According to GGA-PBEsol, Al1 Lu1 Y2 (P4/mmm) has a formation energy of -0.20 eV/atom.
At the r2SCAN+rVV10 level, As4 Ga2 Sr3 (C2/c) shows a formation energy of -1.06 eV/atom.
As measured, CdS (F-43m) has a formation enthalpy of -148 kJ/mol (give or take 0.022, at 298 K, by oxide melt solution calorimetry). At the r²SCAN level, zinc-blende cadmium monosulfide (F-43m) shows a formation energy of -0.81 eV/atom.
At the optB86b-vdW level, Pd2 Rb1 Se3 (P-3m1) shows a formation energy of -0.59 eV/atom.
At the r²SCAN level, Au1 Ca2 Pd2 (Immm) shows a formation energy of -0.76 eV/atom.
At the LDA level, Ga1 Tc2 Ti1 (Fm-3m) shows a formation energy of -0.28 eV/atom.
As measured, H2MoO4 (P-1) has a formation enthalpy of -1046 kJ/mol (white form). According to r2SCAN+rVV10, MoO3·H2O (Cmc21) has a formation energy of -1.62 eV/atom.
According to r²SCAN, Nd1 Si2 Tc4 (Cmmm) has a formation energy of -0.55 eV/atom.
According to r²SCAN, Cs2 Pt1 S2 (Immm) has a formation energy of -1.10 eV/atom.
At the r2SCAN+rVV10 level, Ba2 Cl1 H2 I1 (P4mm) shows a formation energy of -1.66 eV/atom.
At the r2SCAN+rVV10 level, C1 Cd1 Nb2 (R-3m) shows a formation energy of -0.40 eV/atom.
According to r2SCAN+D4, La2 Mo1 O6 (I-42m) has a formation energy of -3.13 eV/atom.
At the GGA-PBEsol level, K3 O12 Sc2 V3 (Ia-3d) shows a formation energy of -2.71 eV/atom.
At the r²SCAN level, P2 Si3 Zn1 (Imm2) shows a formation energy of -0.08 eV/atom.
As measured, HfN (B1, Fm-3m) has a formation enthalpy of -1.91 eV/atom (298 K). At the r²SCAN level, HfN (P63/mmc) shows a formation energy of -1.77 eV/atom.
According to r²SCAN, Ge2 K4 Si1 Te6 (P1) has a formation energy of -0.71 eV/atom.